First-principles data

compound	space group	functional	remark	C33 [GPa]	C44 [GPa]	C66 [GPa]	expt.
otavite (CdCO3)	R-3c	vdW-DF3-opt2	-	100	35.0	44.6	-
Al3H6KO14S2	R-3m	LDA	-	93.6	56.1	77.3	-
Mn3Sn	P63/mmc	HSE06+D3	D3 may have made this false; near a switch in D3	132	45.1	45.9	C33 165.3 GPa (hexagonal kagome, antiferromagnetic, single crystal, 300 K, resonant ultrasound spectroscopy), C44 52 GPa (hexagonal kagome, antiferromagnetic, single crystal, 300 K, resonant ultrasound spectroscopy), C66 50.8 GPa (hexagonal kagome, antiferromagnetic, single crystal, 300 K, resonant ultrasound spectroscopy)
gadolinium hexaboride	Pm-3m	BLYP	-	440	54.5	54.5	C44 42 GPa (single crystal, 200 K, ultrasonic)
CABB	Fm-3m	PBE0	-	33.9	6.9	6.9	C44 8.56 GPa (single crystal, inelastic X-ray scattering)
zinc-blende mercuric telluride	-	r²SCAN+D4	-	51.9	20.4	20.4	C44 20.4 GPa (single crystal, 290 K)
cyanospinel mercuric potassium cyanide	-	HSEsol	-	22.9	3.1	3.1	-
alpha-arsenic(III) telluride	C2/m	vdW-DF3-opt2	-	49.3	44.0	16.6	-
post-perovskite CaO3Pt	-	LAK	-	323	71.9	87.6	-
orthorhombic osmium diboride	-	optB88-vdW	-	723	180	186	-
cadmium telluride	-	optB86b-vdW	-	48.9	18.1	18.1	C44 20.4 GPa (cubic)
cesium manganese tribromide	P63/mmc	vdW-DF2	-	36.5	2.9	8.3	C33 39.3 GPa (single crystal, 298 K, ultrasonic phase comparison), C44 2.9 GPa (single crystal, 298 K, ultrasonic phase comparison)
β′-CuZn	-	r²SCANh	-	144	101	101	C44 82.2 GPa (beta-brass, single crystal, 298 K, ultrasonic pulsing)
CuAu-type IrNb	-	rev-vdW-DF2	-	456	138	49.2	-
rock-salt ZrN	Fm-3m	r²SCAN	-	555	125	125	C44 138 GPa (295 K, neutron scattering)
alpha-boron suboxide	-	optB88-vdW	-	458	178	232	-
rock-salt MgS	Fm-3m	r²SCAN	-	153	60.9	60.9	-
Ta	Im-3m	r²SCANh	-	282	82.9	82.9	C44 82.5 GPa (single crystal, 293 K, adiabatic)
Fe4O5	Cmcm	GGA-PBEsol	-	253	61.8	69.3	-
ceria (cerium(IV) oxide)	-	revTPSS	-	347	57.4	57.4	C44 60 GPa (fluorite, single crystal, 298 K)
CaIrO3	Cmcm	RPBE	-	305	49.4	57.4	-
bixbyite indium sesquioxide	Ia-3	B3LYP	-	246	63.3	63.3	-
δ-MoN	P63mc	revPBE+D3	-	786	296	185	-
As2In2Sr	P63/mmc	revPBE+D3	-	88.1	27.0	31.6	-
eitelite C2MgNa2O6	-	r²SCAN+D4	-	111	26.8	70.0	-
half-Heusler BiGdPd	-	r²SCAN+D4	-	142	41.7	41.7	-
antifluorite beryllium carbide	-	LAK	-	614	222	222	-
rock-salt NaCl	Fm-3m	r²SCAN+rVV10	-	65.6	13.8	13.8	C44 12.6 GPa (single crystal, 298 K, adiabatic), C66 12.8 GPa (single crystal)
skutterudite rhodium triarsenide	-	revTPSS	-	238	72.6	72.6	-
EuB6	Pm-3m	r²SCAN+D3	-	464	74.3	74.3	C44 60 GPa (single crystal, 200 K, ultrasonic)
zinc(II) oxide	-	optB88-vdW	-	210	36.2	39.7	C33 210.9 GPa (single crystal, 300 K), C44 44.3 GPa (wurtzite), C66 44.25 GPa (single crystal)
AlB2-type chromium diboride	-	r²SCAN+D3	-	416	157	271	C33 343.3 GPa (single crystal, 300 K, rectangular parallelepiped resonance), C44 143.1 GPa (single crystal, 300 K, rectangular parallelepiped resonance), C66 233.2 GPa (single crystal, 300 K, rectangular parallelepiped resonance)